Simulation summary

Task: estimate the r2SCAN result for GaZn$_3$Zr$_2$ [R-3m].
Answer: shear modulus 74 GPa and Young's modulus 184 GPa

Q: What does r2SCAN give for Al$_2$BaO$_8$Ti$_2$(0001) surface [P-3] (remark: may be polar)?
A: The surface energy is 1.90 J/m².

Task: estimate the r2SCAN result for B$_2$CuO$_6$Pb$_2$ [P2$_1$/c] (remark: the magnetic order is undecided).
Answer: largest atomic moment 0.67 μB, magnetisation 0.08 T and lead of parallel spins over the best other order 0.0 meV per magnetic atom

Q: What does a fit to the RPA's screening (on r2SCAN's bands) give for RhScTe [F-43m]?
A: The inverse range of the screening is 1.38 Å⁻¹.

Task: estimate the r2SCAN+rVV10 result for Sb$_3$Sc$_4$ [I-43d].
Answer: surface energy of the lowest termination of the easiest face 0.96 J/m² and work function of the lowest termination of the easiest face 3.91 eV

Task: estimate the PBEsol+U+V (U and V by linear response) result for MgNi$_4$O$_8$ [R-3m] (element: Ni).
Answer: largest moment of an atom by PBEsol+U+V 1.69 μB

Task: estimate the r2SCAN+rVV10 result for Rh$_2$Sb$_3$Sr$_3$ [Cmcm] (remark: another defect is cheaper).
Answer: energy of the cheapest swap of two unlike atoms 2.28 eV

Q: What does r2SCAN give for Y27MgB53 [P-6m2]?
A: The formation energy is -0.58 eV per atom.

Q: What does r2SCAN give for rock-salt MnTe [Fm-3m]?
A: The magnetic moment is 0.00 μB per atom.

Task: estimate the r2SCAN+rVV10, averaged at 300 K result for MoNb$_2$O$_8$ [P1].
Answer: mean hole mass 2.29 mₑ

Task: estimate the r2SCANh result for Al$_{15}$MoO$_{32}$Zn$_8$ [R-3m].
Answer: formation energy -2.85 eV per atom

Task: estimate the r2SCAN result for Co$_5$FeGe$_3$ [P6$_3$/mcm].
Answer: formation energy 0.01 eV per atom

Q: What does r2SCAN give for Cs$_2$I$_4$Sr [I4/mmm]?
A: The bulk modulus is 11 GPa.

Task: estimate the r2SCAN result for CaNi$_2$Zn$_3$ [P6/mmm].
Answer: density 6.36 g/cm³, energy above competing phases -37 meV/atom, cohesive energy 2.93 eV/atom and states at Fermi level 0.51 per eV per atom

Q: What does r2SCAN give for Al$_2$CaGe$_2$(103) surface [I4/mmm]?
A: The surface energy is 0.49 J/m².

Task: estimate the r2SCAN result for Fe$_{31}$Ge [Fm-3m].
Answer: volume 11.8 Å³ per atom

Task: estimate the r2SCAN+rVV10 result for the (101) surface of In4PbBi3 [I4/mcm].
Answer: surface energy 0.51 J/m²

Task: estimate the r2SCAN result for AsNi$_8$ [I4/mmm].
Answer: bulk modulus 208 GPa

Q: What does HSE06 give for Cl$_6$Cs$_2$LiLu [Fm-3m]?
A: The magnetic moment is 0.00 μB per atom.

Task: estimate the r2SCAN+rVV10 result for Li6MgGa2 [R-3m].
Answer: shear modulus 24 GPa and Young's modulus 57 GPa

Q: What does r2SCAN give for Au$_5$Mn$_2$ [C2/m]?
A: The bulk modulus is 137 GPa.

Q: What does G₀W₀@r2SCAN, before the exciton give for AlCdInO$_4$ [Cmcm]?
A: The computed band gap by G0W0, before the exciton is 3.35 eV.

As measured, Cd0.25Zn0.75S (alloy, P63mc) has a band gap of 3.2 eV (film, optical absorption).
Q: What does HSE06 give for CdS$_4$Zn$_3$ [P-43m]?
A: The computed band gap is 2.94 eV.

Task: estimate the r2SCAN result for Ni$_2$Ti$_5$Zn$_4$ [I4/mmm].
Answer: volume 14.5 Å³ per atom